First-principles data

YAg2Zn2 [I4/mmm] was studied in HSE06 (remark: without LO-TO splitting), where its highest optical phonon frequency at Γ equals 223 cm^-1. half-Heusler ZrIrAs [F4̄3m] was studied in PBE0, where its calculated band gap equals 1.75 eV. Li4BaSb2 [R-3m] was studied in r2SCANh, where its calculated band gap equals 1.24 eV. GeSiC2 [P-6m2] (at 3 GPa) was studied in GFN1-xTB (tight binding), where its volume equals 16.0 Å3/atom. Within PET-OMat-S (machine-learned potential), D019 titanium trialuminide is found to have a volume of 15.9 Å3/atom. HfZr₄TiN₆ [P4mm] was studied in r2SCAN, where its formation energy equals -1.91 eV/atom. Within HSE06, Sr₂AuAs [R3̄m] is found to have a calculated minimum direct band gap of 0.905 eV. In₂AlNSb₂ [P3m1] (at 2 gigapascals) was studied in PET-OMat-S (machine-learned potential), where its volume equals 25.7 Å3/atom. LaLuP₂ [R3̄m] was studied in PET-OMAD-S (machine-learned potential), where its volume equals 23.5 Å3/atom. ordered W₀.₈Mo₀.₂ [Fmmm] (uniaxially strained by +2.4% along [010]) was studied in r2SCAN, where its electronic DOS in a window of about ±0.2 eV centered on the Fermi energy equals 0.441 states/eV per atom, its E_strain equals 10.67 meV per atom and its tension-positive uniaxial stress equals 9.098 GPa. Si₅Sn [P3m1] was studied in LDA, where its elastic constant C44 equals 48.60 GPa, its isotropic Poisson ratio (VRH) equals 0.243, its empirical-model Hv equals 7.790 GPa, its longitudinal sound velocity vl (polycrystalline) equals 6.758 km/s, its aggregate shear-wave velocity VS equals 3.936 km/s and its θD from elastic constants equals 467.2 K. Within r2SCAN, Cd₂Be₂STe₃ [P3m1] is found to have a volume of 26.5 Å3/atom. V₃IrPt₂ [C2/m] was studied in r2SCAN, where its electronic DOS in a window of about ±0.2 eV centered on the Fermi energy equals 0.692 states/eV per atom. Within PBEsol, CaZnGe₂ [R3̄m] is found to have a formation energy of -0.24 eV/atom. Within DD-PBE0, LiRuF₆ [P312] (+3% (112̄0) biaxial strain) is found to have a calculated band gap of 6.24 eV. Ni₆Ga₄MgAl [I4/mmm] was studied in PBEsol, where its lowest ω_opt(Γ) (< 0 if imaginary) equals 75.01 cm^-1. AcZn₂PAsN₃ [Cm] was studied in PET-OMat-S (machine-learned potential), where its compression modulus equals 68 GPa. HfZr₂Ru₃ [P4/mmm] (uniaxially strained by -1.5% along [001]) was studied in HSE06, where its calculated band gap equals 0.00 eV. Within r2SCAN, KHSe [R3m] is found to have a formation energy of -0.83 eV/atom. Measurements on KHSe (R-3m) find a formation enthalpy of -150 kJ/mol. Within HSE06, LaCuP₂ [I4̄m2] (constrained to the YCuP₂ lattice) is found to have an electronic DOS in a window of about ±0.2 eV centered on the Fermi energy of 0.166 states/eV per atom and an average band velocity magnitude at EF of 6.027 10⁵ m/s. Mg₂SnS₃ [P3̄m1] was studied in PET-OMAD-S (machine-learned potential), where its compression modulus equals 70 GPa. Cu₃TiS₂Te₂ [Cmm2] was studied in LDA (remark: doubtful: it includes the strain energy of another functional's geometry), where its formation energy equals -0.49 eV/atom. Y₂ZnFe₃ [R3̄m] was studied in PET-OMat-S (machine-learned potential) (remark: without LO-TO splitting), where its highest optical phonon frequency at Γ equals 228 cm^-1. ordered InAs₀.₇₅Sb₀.₂₅ [P4̄m2] was studied in r2SCAN+SOC, where its formation energy equals -0.34 eV/atom. BaCu₂SiS₃Se [P1] (constrained to the BaCu₂GeS₃Se lattice) was studied in LAK, where its calculated band gap equals 1.70 eV. Within PBEsol, Ta₃TiW₂C₃ [P3m1] is found to have a calculated band gap of 0.00 eV. Within Stillinger-Weber (force field), CdHg₂SeTe₂ [I4̄m2] is found to have a lowest ω_opt(Γ) (< 0 if imaginary) of 50.53 cm^-1. K2RbSc3Te6 [Cm] was studied in AK13 (remark: doubtful), where its electron effective mass m* equals 1.08 mₑ. Ba₂HFI₂ [P4̄m2] (uniaxially strained by +1.6% along [110]) was studied in DD-r2SCANH, where its calculated minimum direct band gap equals 5.651 eV. cinnabar (HgS) [P3221] was studied in HSE06+D3 (remark: without LO-TO splitting), where its highest optical phonon frequency at Γ equals 359 cm^-1. When HgS (P3221) is measured, the highest zone-centre phonon is 342 cm⁻¹ (Raman and infrared spectroscopy). NbTiAl [Imma] was studied in PET-OMat-S (machine-learned potential), where its volume equals 17.1 Å3/atom. Within G0W0+BSE, GaTaO4 [C2/m] is found to have a binding energy E_bind of the lowest momentum-direct exciton of 1.080 eV, a lowest bright exciton energy of 5.712 eV and an index of refraction n at a wavelength of 589 nm accounting for electron-hole attraction of 2.043.